DFT results

With r2SCAN meta-GGA, we obtain for TaPtS₄ in P2/m (at 2 GPa) a mean density of states in a window of roughly ±0.2 eV centred on E_F of 0.534 states/eV per atom.

With PET-OMAD-S (machine-learned potential), we obtain for kotulskite (PdTe) a single-crystal elastic constant C44 of 24.52 GPa, a polycrystalline Poisson's ratio ν (Hill average) of 0.397, a longitudinal sound velocity v_l (polycrystalline) of 3.917 km/s, a polycrystalline transverse sound velocity of 1.617 km/s and a θ_D^el of 197.1 K. Measurements on PdTe (P63/mmc) find a Debye temperature of 213 K (NiAs-type hexagonal, single crystal, calorimetric, low-temperature specific heat).

With HSE06 hybrid DFT, we obtain for NbMoC₂ in P6̄m2 a θ_D^el of 700.2 K.

With r2SCAN meta-GGA, we obtain for Li₇Cu in Cmmm (on the lattice of Ag7Cu) a mean density of states in a window of roughly ±0.2 eV centred on E_F of 0.388 states/eV per atom, a shear modulus (VRH average) of 6.12 GPa, a Hill-averaged Young's modulus of 16.79 GPa, a polycrystalline Poisson's ratio ν (Hill average) of 0.371, a longitudinal sound velocity v_l (polycrystalline) of 4.616 km/s and a polycrystalline transverse sound velocity of 2.089 km/s.

Calculations on CrNi5C2N2 in Cm (at 1.5 GPa) with DFT (PBEsol) yield a volume per atom of 8 Å^3/atom.

Calculations on BaMgAg2Al in I-4m2 (-0.5% uniaxial strain along [110]) with DFT (PBEsol) yield a mean density of states in a window of roughly ±0.2 eV centred on E_F of 0.564 states/eV per atom, a total energy per atom referenced to zero strain of 0.047 meV atom⁻¹ and a uniaxial stress (tension positive) of -0.175 GPa.

With r2SCAN meta-GGA, we obtain for CoNiCu₃Al₅ in Cm a ⟨d_NN⟩ (Co site, 11-fold coordination) of 2.519 angstrom.

With HSE06 hybrid DFT, we obtain for BeZnSi₂As₄ in P1 an E_form of -0.3 eV atom⁻¹.

Calculations on Ti₂TaNbCo₁₂ in P4/mmm (-0.8% uniaxial strain along [100]) with r2SCAN meta-GGA yield a cell parameter along the c axis of 3.581 angstrom, a calculated density of 9.833 g/cc, an average nearest-neighbor distance ⟨d_NN⟩ of 2.502 angstrom, a shortest center-to-vertex distance in the Co coordination polyhedron of 2.489 angstrom, a distance from Co to its farthest first-shell neighbor of 2.550 angstrom and a ⟨ε_⊥⟩ of 0.269 %.

With HSE06 hybrid DFT, we obtain for Hf₂Ni₂AlAs in I4̄2d (+1% uniaxial strain along [001]) an a-axis lattice constant of 5.822 angstrom, a cell parameter along the c axis of 11.86 angstrom, a calculated density of 9.520 g/cc, an average nearest-neighbor distance ⟨d_NN⟩ of 2.527 angstrom, a shortest center-to-vertex distance in the As coordination polyhedron of 2.519 angstrom and a distance from As to its farthest first-shell neighbor of 2.519 angstrom.

Calculations on CdSO₄ in C2/c with DFT (PBEsol) yield a 50th-percentile optical transition energy of 10.43 eV.

Calculations on Hf₆Al₂O in P3̄m1 (on the lattice of Ti6Al2O) with PBEsol+SOC yield a mean density of states in a window of roughly ±0.2 eV centred on E_F of 0.841 states/eV per atom.

Calculations on Sn₃O₄ in P2₁/c (-3% biaxial strain in the (100) plane) with r²SCAN+rVV10 yield a volume per atom of 15 Å^3/atom.

Calculations on 21H-SiC (-1.5% biaxial strain in the (0001) plane) with r²SCAN+D3(BJ) yield a total energy per atom referenced to zero strain of 9.427 meV atom⁻¹ and a mean biaxial stress (tension positive) of -10.13 GPa.

Calculations on Sr₂Ag₂CoO₂Se₂ in I4/mmm with DFT (PBEsol) yield an E_form of -1.3 eV atom⁻¹.

With r²SCANh, we obtain for MgHg₃Te₄ in P4̄m2 a calculated E_g (direct) of 0.752 eV.

With HSE06 hybrid DFT, we obtain for Ga₂Te₃ in P6₁ a calculated E_g (direct) of 1.445 eV.

Calculations on Hf₂ReS₃Se₃ in Cm (+1% biaxial strain in the (001) plane) with HSE06+D3(BJ) yield a volume per atom of 21 Å^3/atom.

With optB88-vdW, we obtain for In₅Ga₃As₈ in Pmm2 (Pmm2 order with 54% unlike pairs) (remark: doubtful: it includes the strain energy of another functional's geometry) an energy relative to the Pmm2 ordering with 38% unlike pairs of 0.074 meV atom⁻¹.

With mBEEF, we obtain for Ni₄Cu₃Ag₂ in Imm2 a mean density of states in a window of roughly ±0.2 eV centred on E_F of 0.686 states/eV per atom, a spin polarization near the Fermi level of -53.97 % and a largest local magnetic moment (spin contribution) of 0.737 Bohr magnetons.

Calculations on ZnMnO2F2 in Cmmm with r²SCAN+rVV10 yield a mean density of states in a window of roughly ±0.2 eV centred on E_F of 0.418 states/eV per atom, a spin polarization near the Fermi level of 92.42 % and a largest local magnetic moment (spin contribution) of 2.884 Bohr magnetons.

With r2SCAN meta-GGA, we obtain for MgZnPt₆ in Fm3̄m a mean density of states in a window of roughly ±0.2 eV centred on E_F of 0.869 states/eV per atom.

Calculations on In₂CN₂O₂ in P6₃/mmc with MS2 yield a calculated energy gap of 2.1 eV.

With DFT-LDA, we obtain for BaPdZn₃ in Pm3̄m a mean density of states in a window of roughly ±0.2 eV centred on E_F of 0.561 states/eV per atom.

Calculations on CaCoGe in P4/nmm with LAK (remark: doubtful: it includes the strain energy of another functional's geometry) yield an E_form of -0.2 eV atom⁻¹.

With PET-OMat-S+D3(BJ) (machine-learned potential), we obtain for Cd5Mg2S6Se in R3m a lowest zone-center optical phonon frequency (negative if imaginary) of 22.85 cm⁻¹.

With rVV10, we obtain for C₁₄H₁₄PtO₁₆ in P1̄ a B_0 of 25 GPa.

With r²SCAN+rVV10, we obtain for K₂ZrTiO₆ in Cm (remark: doubtful) a hole eff. mass (directional harmonic avg.) of 4.676 mₑ.

With PBE+U, we obtain for Co3BSbO7 in Cm an E_form of -1.7 eV atom⁻¹.

Calculations on Ga₂CuAgO₄ in P6̄m2 with DFT (PBEsol) yield a CBM effective mass of 0.42 mₑ.

Calculations on Ba₂Au₃Pb₄As in P4̄m2 with vdW-DF-cx (remark: doubtful) yield a mean density of states in a window of roughly ±0.2 eV centred on E_F of 0.481 states/eV per atom.

With r²SCAN+rVV10, we obtain for Pt₁₀SnPb in Pmmm a volume per atom of 16 Å^3/atom.